crystal	space group	case	method	result	lab value
tetragonal YOF	-	-	HSE	average volume per atom 13.3 Å³/atom	YOF (R-3m): volume = 13.10 Å³/atom (diffraction)
HfZr2S2Se4	P3m1	+1.5% isotropic strain within the (0001) plane	r2SCAN+rVV10	strain perpendicular to the (0001) plane -0.756 %	-
Hg4ZnS4Se	R3m	-	SevenNet-0 (machine-learned potential)	second-order elastic constant C44 10.26 GPa; Poisson's ratio νH in the Hill approximation 0.381; aggregate compressional wave velocity VP 3.085 km/s; transverse elastic wave velocity in the polycrystal 1.355 km/s; Debye temperature derived from elastic moduli 152.9 K	-
Al5As4P	I-4	-	PET-OMAD-S (machine-learned potential)	lowest optical phonon frequency at Γ (imaginary shown as negative) 106.8 cm^-1	-
Ti4ZrSe10	P-3m1	under 4 GPa pressure	DFT-LDA	DOS within ~0.4 eV of EF 0.378 states/eV per atom	-
CdCu7	Fm-3m	under 10 GPa pressure	DFT-LDA	DOS within ~0.2 eV of EF 0.292 states/eV per atom	-
vacancy-ordered double perovskite PtCs2Cl6	Fm-3m	under uniaxial strain of -0.8% in the [110] direction	GGA-PBEsol	D_calc 4.238 g cm⁻³; average nearest-neighbour interatomic distance 2.603 Å; shortest Pt–neighbor distance in the first coordination shell 2.322 Å; longest center-to-vertex distance in the Pt coordination polyhedron 2.322 Å; average transverse strain 0.199 %	unstrained PtCs2Cl6 (Fm-3m): density = 4.197 g/cm³
Pd8Fe2Nb	C2/m	-	r²SCAN	DOS within ~0.4 eV of EF 0.646 states/eV per atom; spin polarization near the Fermi level -28.70 %; highest spin magnetic moment among all atomic sites 3.498 μ_B	-
In3Co2Mn	P4/mmm	-	HSE	DOS within ~0.2 eV of EF 0.428 states/eV per atom; spin polarization near the Fermi level -60.67 %; highest spin magnetic moment among all atomic sites 3.959 μ_B	-
Sn2MnSe3S3	Cm	-	r2SCAN+rVV10	average volume per atom 23.3 Å³/atom	-
Bi6AgCo	R-3	-	BEEF-vdW	average volume per atom 29.4 Å³/atom	-
ScRbS2	P63/mmc	fixed CsScS2 cell	r²SCAN	electron effective mass m* 0.76 m_0	-